First-principles data

r2SCAN+rVV10 gives P15S2 in Pc a volume per atom of 21.2 Å3/atom.

DFT-r2SCAN predicts that KBiTe₂ in Fd3̄m, no. 227 has a volume per atom of 36.9 Å3/atom.

DFT-r2SCAN predicts that NaPb in P4/mmm, no. 123 has a volume per atom of 27.9 Å3/atom. When NaPb (I41/acd) is measured, the volume is 31.04 Å³/atom (diffraction).

DFT-r2SCAN gives Zn2GeSiAs4 in I-4 a volume per atom of 22.0 Å3/atom.

DFT-r2SCAN predicts that FePd₅ in Cmmm, no. 65 has a volume per atom of 14.6 Å3/atom.

DFT-r2SCAN gives La₆N₅F in P3₁12, no. 151 a volume per atom of 18.4 Å3/atom.

DFT-r2SCAN predicts that ZrP₂ in C2/m, no. 12 has a volume per atom of 18.0 Å3/atom. When ZrP2 (Pnma) is measured, the volume is 16.69 Å³/atom (diffraction).

DFT-r2SCAN gives YPd₂Al₃ in P6/mmm, no. 191 a volume per atom of 17.4 Å3/atom.

DFT-r2SCAN predicts that La₃Fe₂Sb₆ in Cmme, no. 67 has a volume per atom of 27.4 Å3/atom.

DFT-r2SCAN predicts that Ni₃Ge₂ in P6₃/m, no. 176 has a volume per atom of 12.6 Å3/atom.

DFT-r2SCAN gives Ge(CN₂)₂ in P4̄n2, no. 118 a volume per atom of 16.5 Å3/atom.

optB86b-vdW predicts that cubic MoF₆ has a volume per atom of 18.7 Å3/atom. When MoF6 (Pnma) is measured, the volume is 14.21 Å³/atom (diffraction).

DFT-r2SCAN predicts that Ta₄₈PdSi₁₅ in P1, no. 1 has a volume per atom of 16.8 Å3/atom.

DFT-r2SCAN gives Ir₂Nb₄N₃ in R3m, no. 160 a volume per atom of 12.4 Å3/atom.

r2SCAN+rVV10 gives B₂O₃ in R3̄, no. 148 a volume per atom of 10.2 Å3/atom. As measured, B2O3 (P3121) has a volume of 9.05 Å³/atom (diffraction).

DFT-r2SCAN predicts that Ba₅SrMg₂Si₄O₁₆ in P3m1, no. 156 has a volume per atom of 13.9 Å3/atom.

DFT-HSE06 gives Bi₂TeO₆ in P2₁2₁2₁, no. 19 a volume per atom of 14.9 Å3/atom.

r2SCAN+rVV10 gives Zn₄HfS₆ in P2/m, no. 10 a volume per atom of 20.8 Å3/atom.

DFT-r2SCAN predicts that SnNb3O6 in P63/mcm (no spin) has a volume per atom of 14.0 Å3/atom.

r2SCAN+rVV10 gives Rb₂CuNbTe₄ in C2, no. 5 a volume per atom of 36.0 Å3/atom.

DFT-HSE06 gives CaMg₁₅O₁₆ in Pmma, no. 51 a volume per atom of 9.6 Å3/atom.

DFT-r2SCAN gives TcGe in P2₁3, no. 198 a volume per atom of 14.5 Å3/atom.

DFT-r2SCAN gives HgAl₂Te₄ in I4̄2m, no. 121 a volume per atom of 32.7 Å3/atom.

r2SCAN+rVV10 gives SiAsSe in Pnna, no. 52 a volume per atom of 24.6 Å3/atom.

DFT-r2SCAN predicts that orthorhombic Ag₂SO₄ has a volume per atom of 13.7 Å3/atom. Experiment gives Ag2SO4 (Fddd) a volume of 13.40 Å³/atom (diffraction).

DFT-r2SCAN gives KBa₃Cu₈S₈ in C2/m, no. 12 a volume per atom of 19.1 Å3/atom.

r2SCAN+rVV10 gives Cd₃Sb₂I₆ in P3̄m1, no. 164 a volume per atom of 35.8 Å3/atom.

HSEsol gives C₃H₆B₅P₅O₂₀ in P2₁, no. 4 a volume per atom of 9.8 Å3/atom.

DFT-r2SCAN predicts that LiAgAu₂Ti₂O₆ in C2/m, no. 12 has a volume per atom of 12.2 Å3/atom.

DFT-r2SCAN gives scheelite-type AgTcO4 in I41/a a volume per atom of 13.5 Å3/atom. In the lab, it shows a volume of 13.84 Å³/atom (100 K, diffraction).

DFT-r2SCAN gives MgPd2Pt5 in I4/mmm a volume per atom of 15.1 Å3/atom.

DFT-r2SCAN gives OsRh₇Ge₄ in Pm, no. 6 a volume per atom of 13.9 Å3/atom.